Simulation summary

crystal; space group; case; measured; theory; remark; result
Hf2Mg2C; R-3m; -; -; GGA-PBEsol; without LO-TO splitting; top optical phonon 614 cm-1
CsGaSe3; Cc; -; -; AK13; -; hole mass (harmonic mean over directions) 3.346 m_e
Hf2SnS2Se4; P3m1; -; -; DFT-LDA; doubtful: the gap is so narrow that the bands may be inverted; hole mass (harmonic mean over directions) 0.243 m_e
UNi4Al; F-43m; +3% biaxial strain in the (001) plane; -; r²SCAN; -; lowest optical phonon at the zone centre (negative if imaginary) -53.44 cm⁻¹
VNi5; C2/m; -; -; r²SCAN; -; mean distance from the V site to its 12 nearest neighbours 2.471 Å
BaSrAu3Ge4As; Pmm2; -; -; GGA-PBEsol; -; bulk modulus 77 GPa
ordered CdSe0.25Te0.25S0.5; Amm2; +0.8% biaxial strain in the (100) plane; -; GGA-PBEsol; -; "energy relative to the unstrained cell 0.769 meV/atom; mean in-plane stress, positive in tension 0.653 GPa"
BaNiO3; P63mc; -; a = 5.631, c = 4.808 Å (diffraction); GGA-PBEsol; -; "lattice constant a 5.587 Å; lattice constant c 4.792 Å; density 6.256 g/cm³; mean distance to the nearest neighbour 2.054 Å"
Bi2Se2Te; I4/mmm; -; Bi2Se2Te (alloy, R-3m): band gap 0.25 eV (ARPES at 10-80 K); AM05; -; calculated band gap 0.0 eV
Au2HgSiSeTe3; P1; -; -; EV93; -; hole mass (harmonic mean over directions) 0.476 m_e
TiCoGe; P-62m; -; -; WC; -; net moment 0.1 μB/atom
MoSi4C5; R3m; -; -; EV93; -; calculated band gap 0.0 eV